Calculated properties

Nb5TaK2O16 in P1 by SevenNet-0 (machine-learned potential) (remark: without LO-TO splitting) => top optical phonon 864 cm-1
tilasite (MgCaAsO4F), 12 GPa by r2SCAN+D3(BJ)-ATM => volume 10.9 Å³/atom; vs measured: MgCaAsO4F (C2/c) at ambient pressure: volume = 12.11 Å³/atom (diffraction)
In2Al3AsBi4 in R3m by r2SCAN => lowest optical phonon at the zone centre (negative if imaginary) 21.97 cm⁻¹
ZnAl2GeN4 in Pm, on the lattice of ZnAl2SnN4 by GW (G₀W₀@r2SCAN) => computed smallest direct gap 2.801 eV
PbBaCl4 in P4/mmm by SevenNet-0 (machine-learned potential) => volume 31.9 Å³/atom
InCuNi2 in I4/mmm by PBEsol => volume 12.8 Å³/atom
TaAgCl6 in R-3, under biaxial strain of +1.5% in the (0001) plane by PBEsol => computed band gap 1.88 eV
CdCoNiPb in F-43m by HSE06 => elastic constant C44 33.12 GPa, largest spin moment on one atom 1.952 μB, Poisson's ratio (Hill average) 0.362, longitudinal speed of sound in a polycrystal 3.429 km/s, transverse speed of sound in a polycrystal 1.594 km/s, elastic Debye temperature 208.1 K
Sr4ZnIn in P4/mmm by HSE06 => energy of formation -0.22 eV/atom
In4Sn2TeS in I-4 by PET-MAD-S 1.6 (machine-learned potential) (remark: without LO-TO splitting) => top optical phonon 218 cm-1
MoWC2 in Amm2 by PET-OMat-S (machine-learned potential) => energy of formation -0.20 eV/atom
TiBrCl2 in P1 by r2SCAN+D3(BJ)-ATM => largest spin moment on one atom 0.854 μB
CdAuCuSiTe4 in I-4 by revPBE0 => computed band gap 1.53 eV
NbTi3CN3 in R3m by PBEsol => computed band gap 0.00 eV
BaAsBS4 in C2/m by r2SCAN (remark: without LO-TO splitting) => top optical phonon 947 cm-1
FeSi in Pm-3m, at 3 GPa by TM => computed band gap 0.00 eV; vs measured: FeSi (cubic, P213) at ambient pressure: band gap = 0.06 eV (single crystal, electrical resistivity)
InSrS2Cl in C2/m by r2SCAN => mean electron mass 0.35 m_e
In2AgBa in R3m by PBEsol => elastic Debye temperature 176.7 K
AlAgPdHf in F-43m by LDA => volume 16.2 Å³/atom
Zn5Se4Te in I-4m2, under biaxial strain of +2% in the (100) plane by r2SCAN+D4 => volume 24.2 Å³/atom
Mg4Rb2KCsAs4 in I4mm by PET-OMat-S (machine-learned potential) => shear modulus (Hill average) 15.23 GPa, Young's modulus (Hill average) 36.81 GPa, elastic constant C11 57.29 GPa, elastic constant C12 8.78 GPa, elastic constant C13 12.08 GPa, elastic constant C33 23.39 GPa
AuV in Pmma by PBEsol => lowest optical phonon at the zone centre (negative if imaginary) 81.61 cm⁻¹
Mo2NbSiC4 in P3m1 by BLYP => density of states within about 0.2 eV of the Fermi level 0.128 states/eV per atom
VNi2Al in Fm-3m by OFR2 => volume 11.8 Å³/atom